DFT results

Q: What does HSE06 give for K3BiV2O8 (P-3m1)?
A: The theoretical electronic band gap is 4.45 eV.

Q: What does PBE give for orthorhombic LiRh3 (Imm2)?
A: The theoretical electronic band gap is 0.00 eV.

Task: estimate the r2SCAN result for orthorhombic Cs5PdP2 (Cmcm).
Answer: theoretical electronic band gap 0.00 eV

Task: estimate the r2SCAN result for monoclinic Li2SnO3 (lithium metastannate) (C2/m).
Answer: theoretical electronic band gap 4.12 eV

Q: What does r2SCAN give for tetragonal MgCu3Au6 (P4/mmm)?
A: The theoretical electronic band gap is 0.00 eV.

Q: What does r2SCAN+rVV10 give for cubic CsBaAu3 (Pm-3m)?
A: The theoretical electronic band gap is 1.92 eV.

Task: estimate the HSE06 result for orthorhombic SeIBr (Pna2_1).
Answer: theoretical electronic band gap 1.76 eV

Task: estimate the r2SCANh result for Cs2(PF6)I (P312).
Answer: theoretical electronic band gap 5.03 eV

Task: estimate the HSE06+D3 result for Bi2ZnTiO6 (P4mm).
Answer: theoretical electronic band gap 2.26 eV

Task: estimate the PBEsol result for hexagonal Zr5Bi3O (P6_3/mcm).
Answer: theoretical electronic band gap 0.00 eV

Q: What does HSE06 give for caesium silver antimony bromide double perovskite?
A: The theoretical electronic band gap is 1.56 eV.
As measured, it has a band gap of 1.64 eV (double perovskite, indirect).

Task: estimate the HSE06+D3 result for Na2LaBiS4 (C2).
Answer: theoretical electronic band gap 1.88 eV

Q: What does r2SCAN+rVV10 give for tetragonal BiU2N2 (I4/mmm)?
A: The theoretical electronic band gap is 0.00 eV.

Q: What does r2SCAN give for monoclinic MnFe2B3 (C2)?
A: The theoretical electronic band gap is 0.00 eV.

Q: What does r2SCAN give for orthorhombic NpOsB4 (Pbam)?
A: The theoretical electronic band gap is 0.00 eV.

Q: What does r2SCAN+U+rVV10 give for triclinic Fe2MoI6 (P-1)?
A: The theoretical electronic band gap is 1.36 eV.

Task: estimate the r2SCAN result for tetragonal Cu2ZnO4 (I4_1/amd) (spin-paired calculation).
Answer: theoretical electronic band gap 0.66 eV

Q: What does HSE06 give for BeGaAsTe (P-421m)?
A: The theoretical electronic band gap is 1.97 eV.

Task: estimate the HSE06 result for monoclinic HgSeS2 (C2).
Answer: theoretical electronic band gap 1.72 eV

Q: What does HSE06 give for tetragonal NaAuS2 (P4/mbm)?
A: The theoretical electronic band gap is 1.64 eV.

Task: estimate the HSE06 result for wurtsalt ZnZrN2 (P3m1).
Answer: theoretical electronic band gap 3.21 eV

Task: estimate the r2SCAN result for MnCo (R-3m).
Answer: theoretical electronic band gap 0.00 eV

Q: What does PBE give for orthorhombic sodium manganese(III) oxide?
A: The theoretical electronic band gap is 1.45 eV.

Q: What does DD-r2SCANH with spin-orbit coupling give for orthorhombic Cu3PSeS3 (Pmn2_1)?
A: The theoretical electronic band gap is 1.78 eV.
Measurements on it find a band gap of 2.06 eV (photoelectrochemical analysis).